With SevenNet-0 (machine-learned potential), we obtain for ZrSnBa2O6 (space group P4/mmm) (remark: without LO-TO splitting) a top zone-centre optical mode of 669 cm⁻¹.
With PET-OMAD-S+D3(BJ) (machine-learned potential), we obtain for Mg2RbAsSe (space group I-4m2) ((001) in-plane biaxial strain of -1.5%) (remark: without LO-TO splitting) a top zone-centre optical mode of 336 cm⁻¹.
With WC, we obtain for ordered Cd0.5Hg0.5S (space group R3m) (+1% [11-20] uniaxial strain, lateral dimensions fixed) (remark: without LO-TO splitting) a top zone-centre optical mode of 306 cm⁻¹.
Measurements on Si0.5Ge0.5 (diamond-type random alloy, Fd-3m) find a highest zone-centre phonon of 490 cm⁻¹ (film, 300 K, Raman scattering). Calculations on SiGe (space group P-6m2) (-1.5% biaxial strain in the (10-10) plane, other dimensions held) with GFN1-xTB (tight binding) (remark: without LO-TO splitting) yield a top zone-centre optical mode of 408 cm⁻¹.